DFT results

NbW (space group Fd-3m) | MVS | density of states within about 0.2 eV of the Fermi level: 0.697 states/eV per atom | mean Fermi velocity: 6.695 10⁵ m/s
Hf2GaC (space group P6_3/mmc, hexagonal) | GGA-PBEsol | volume: 15.9 Å³/atom
beta-InSe, [11-20] axis strained uniaxially by +0.5% | HSE06+D3 | calculated smallest direct gap: 1.235 eV; vs lab value: unstrained InSe (P63/mmc): band gap 1.28 eV
Ga4AlSb5 (space group Imm2, orthorhombic) | r²SCAN | lattice constant a: 4.355 Å | lattice constant b: 21.71 Å | lattice constant c: 6.127 Å | density: 5.243 g/cm³ | mean distance to the nearest neighbour: 2.656 Å